Formula  Symmetry  System  Theory  Remark  Result  observed
CuLaBaBO$_5$  P4bm  -  PBEsol  -  average volume per atom 12.7 Å³/atom  volume 12.96 Å³/atom (diffraction)
Ge3Si3N8  Cc  -  PBE  -  E$_f$ -0.51 eV/atom  -
LaNdB8C4  I4/mmm  -  SevenNet-0 (machine-learned potential)  not the ground state; doubtful: it relaxed to a cell whose proportions differ from the given one's by over 8%  Voigt–Reuss–Hill shear modulus 46.20 GPa; VRH Young's modulus 128.8 GPa; highest zone-center phonon frequency of the computed cell 1233 cm-1; LaB$_4$C$_2$–NdB$_4$C$_2$ mixing energy (P4/mmm endmembers as reference) -1.609 meV per atom  -
AlGa$_2$As$_3$  Imm2  (1 0 0)-oriented surface, 10.0 Å film  HSE06@PBE  -  ionisation energy 5.45 eV  -
W$_2$NbTaO$_8$  Cmm2  -  PBE  -  average volume per atom 11.6 Å³/atom  -
ordered Zr$_{0.25}$Ti$_{0.75}$O$_2$  I$\bar{4}$2m  -  r²SCAN  doubtful: the cell and its end members may not have kept one structure  ZrO$_2$–TiO$_2$ mixing energy (P42/nmc endmembers as reference) -5.192 meV per atom  -
ordered Ga$_{0.5}$Al$_{0.5}$N  Pmc2$_1$  Ga-site Hg (Hg$_{Ga}$), 1 in 8  revTPSS  -  computed max. energy gap near E$_F$ 2.097 eV; computed occupied-unoccupied gap 0.000 eV  -
ZnCdSeTe  P3m1  -  PBEsol  -  average volume per atom 28.1 Å³/atom  -
In5GaTe2Se4  -  sheet  HSE06@PBE  -  computed energy gap 2.11 eV  -
ZnSb2O4  P42/mbc  Pb substituting for Sb, 1 in 8  RPBE  doubtful: the cell isn't fully relaxed  total magnetization of the cell 0.996 μB; largest on-site spin moment 0.246 μB  -
ferroelectric TaLiO$_3$  R3c  (11$\bar{2}$0)-oriented surface, 5.2 Å film  r²SCAN  -  mean distance to the closest neighbouring atom 1.860 angstrom; z$_{max}$ − z$_{min}$ of the slab's atomic positions 4.809 angstrom; minimum interatomic distance 1.799 angstrom  -
MoWSe$_2$Te$_2$  P3m1  neutral W-on-Se antisite defect (W$_{Se}$) (next to 3 Mo), 24-atom cell  LAK  -  computed max. energy gap near E$_F$ 0.451 eV; computed occupied-unoccupied gap 0.000 eV  -
SnHfSe$_4$  P2/m  -  PBE  -  density of states N(E) averaged over approximately E$_F$ ± 0.2 eV 0.227 states/eV per atom  -
BiLaO$_2$I$_2$  P4mm  -  HSE06@PBE  -  computed direct band gap 2.731 eV  -
CrB-type NiB  -  (0 0 1)-oriented surface, 8.9 Å film  LDA  -  density of states N(E) averaged over approximately E$_F$ ± 0.2 eV 0.319 states/eV per atom  -
NiO  Fm$\bar{3}$m  (1 1 0)-oriented surface, 4.3 Å film  LDA  doubtful  surface energy per unit area 1.18 J/m²  -